We ran SCAN on tetragonal Ti-Ta-Al compound TiTa2Al2 in P4/mbm, tetragonal and found that its cell volume per atom is 17 Å³/atom. When orthorhombic ordered Cd0.75Zn0.25Te0.75S0.25 in Pmm2, orthorhombic (+2% uniaxial strain along [001]) is calculated with HSE06, the calculated E_gap is 1.2 eV. When Ga3AlAs3Sb in R3m (+2.4% shear strain between [0001] and [1-100]) is calculated with r²SCAN, the mean nearest-neighbour (NN) spacing is 2.473 Å, the smallest first-neighbour distance of antimony is 2.561 Å and the largest Sb–ligand distance in the first coordination shell is 2.666 Å. When tetragonal lithium scandium oxide (LiScO2) in I41/amd, tetragonal (on the lattice of LiAlO2) is calculated with G0W0+BSE, the binding energy of the first direct exciton is 0.515 eV, the photon energy of the first optically allowed exciton resonance is 5.427 eV and the n_BSE(589 nm) is 2.026. We ran r²SCAN on tetragonal Hf-Al-Pb compound Hf4AlPb in I422, tetragonal and found that its enthalpy of formation is -0.2 eV per atom. We ran r²SCAN on tetragonal Hf-Sc-Cu compound HfScCu in P4/mmm, tetragonal (remark: doubtful: the average over energy may be far from the value at the Fermi level itself, and can even change the other way) and found that its electronic DOS in a window of about ±0.2 eV centered on the Fermi energy is 1.388 states/eV per atom. We ran WC on cubic V-Cr compound VCr in Pm-3m, cubic and found that its electronic DOS in a window of about ±0.4 eV centered on the Fermi energy is 1.048 states/eV per atom. When AgZnGaSe3 in Cm is calculated with MACE-MPA-0 (machine-learned potential), the lowest optical phonon frequency at Γ (imaginary shown as negative) is 38.82 cm^-1. When trigonal Ti2Ge3C5 in P3m1, trigonal is calculated with GLLB-SC, the hole effective mass m_h* harmonically averaged over directions is 0.498 mₑ. When cubic magnesium nickel oxide (Mg3NiO4) in Pm-3m, cubic (-1.5% uniaxial strain along [110]) is calculated with LDA, the net spin moment is 0.0 μB/atom. We ran HSE06 on α-diplatinum silicide and found that its electronic DOS in a window of about ±0.2 eV centered on the Fermi energy is 0.208 states/eV per atom and its average Fermi velocity is 12.47 10⁵ m/s. When orthorhombic Cd3S2Se in Cmc21, orthorhombic is calculated with Stillinger-Weber (force field) (remark: without LO-TO splitting), the highest-frequency Γ mode without LO–TO splitting is 375 cm^-1. We ran PBEsol on double perovskite NbScBa2O6 in Fm-3m, cubic (at 4 GPa) and found that its lowest optical phonon frequency at Γ (imaginary shown as negative) is 80.19 cm^-1, its κ_l,avg (300 K) is 6.523 W m⁻¹ K⁻¹ and its average κ_L at 300 K (isotopically pure) is 6.539 W m⁻¹ K⁻¹. When rhombohedral ordered In0.4Al0.6P0.8Sb0.2 in R3m, rhombohedral (+2% biaxial strain in the (11-20) plane, other dimensions held) is calculated with HSE06, the lowest optical phonon frequency at Γ (imaginary shown as negative) is 45.14 cm^-1. We ran r²SCAN on Rb2AuBi in Cmcm and found that its effective mass of electrons is 0.23 mₑ. We ran PBEsol on tetragonal yttrium oxytelluride (Y2O2Te) in I4/mmm, tetragonal (+0.8% uniaxial strain along [100]) and found that its strain-induced change in total energy is 0.615 meV atom⁻¹ and its stress along the uniaxial loading direction (positive for tension) is 1.391 GPa. We ran r²SCAN+SOC on triclinic hafnium zirconium gallium nitride (Hf2Zr4Ga3N3) in P1, triclinic and found that its enthalpy of formation is -1.2 eV per atom. We ran PBEsol on hexagonal W-Ni compound WNi3 in P63/mmc, hexagonal and found that its C33 is 482.0 GPa, its C44 is 84.61 GPa, its Poisson's ratio ν_H in the Hill approximation is 0.325, its polycrystalline longitudinal elastic wave velocity v_l is 5.623 km s⁻¹, its polycrystalline shear wave velocity is 2.864 km s⁻¹ and its Debye temperature from elastic constants is 422.9 K. We ran HSE06 on tetragonal ordered Mg0.75Zn0.25O in P4/mmm, tetragonal (remark: doubtful: it includes the strain energy of another functional's geometry) and found that its enthalpy of formation is -2.5 eV per atom. We ran r²SCAN on rhombohedral lithium tin fluoride (LiSnF3) in R3m, rhombohedral (on the lattice of LiGeF3) (remark: doubtful: two programs disagree under PBEsol) and found that its average Sn-site bond length (3 nearest neighbors) is 2.152 Å. We ran r²SCAN on tetragonal magnesium cadmium oxide (Mg6CdO7) in I4/mmm, tetragonal and found that its effective mass of electrons is 0.46 mₑ. When rhombohedral ordered Sn0.6Si0.4 in R-3m, rhombohedral is calculated with LDA, the electronic DOS in a window of about ±0.2 eV centered on the Fermi energy is 0.035 states/eV per atom. We ran mBJ on orthorhombic potassium platinum sulfide (K2PtS2) in Immm, orthorhombic (+3% biaxial strain in the (010) plane) and found that its calculated E_gap is 1.9 eV. We ran AM05 on B2 LiPd and found that its electronic DOS in a window of about ±0.2 eV centered on the Fermi energy is 0.360 states/eV per atom and its average Fermi velocity is 7.190 10⁵ m/s. We ran r²SCAN on CsAgBr2 in P4/nmm and found that its cell volume per atom is 36 Å³/atom. When CsAgBr2 (Cmcm) is measured, the volume is 33.86 Å³/atom (diffraction). When tetragonal CdSiN2 in I-42d, tetragonal is calculated with r²SCAN+D4, the calculated direct band gap is 2.802 eV. We ran DD-r²SCANH on cubic Li4HF3 in Pm-3m, cubic (+0.75% shear strain between [110] and [001]) and found that its calculated E_gap is 11.5 eV. We ran HSE06 on tetragonal yttrium nickel platinum carbide (Y2NiPtC) in P4/mmm, tetragonal and found that its incompressibility is 126 GPa. We ran PBEsol on monoclinic magnesium metavanadate (MgV2O6) in C2/m, monoclinic (+1.6% biaxial strain in the (001) plane, other dimensions held) and found that its mean long-wavelength refractive index is 2.008. When triclinic ordered LiAl0.5Ga0.5S1.5Se0.5 in P1, triclinic is calculated with r²SCAN, the effective mass of electrons is 0.43 mₑ. We ran r²SCAN on tetragonal monostrontium ruthenate in I4/mcm, tetragonal (-1% uniaxial strain along [001]) and found that its cell parameter a is 5.532 Å, its c is 7.897 Å, its density is 6.505 g/cc, its mean nearest-neighbour (NN) spacing is 2.094 Å, its smallest first-neighbour distance of oxygen is 1.974 Å and its largest O–ligand distance in the first coordination shell is 1.984 Å. As measured, unstrained SrRuO3 (orthorhombic, Pnma) has a density of 6.484 g/cm³. We ran r²SCAN on tetragonal copper gallium iodide (CuGaI4) in I-4, tetragonal (at 2 GPa) (remark: without LO-TO splitting) and found that its highest-frequency Γ mode without LO–TO splitting is 219 cm^-1.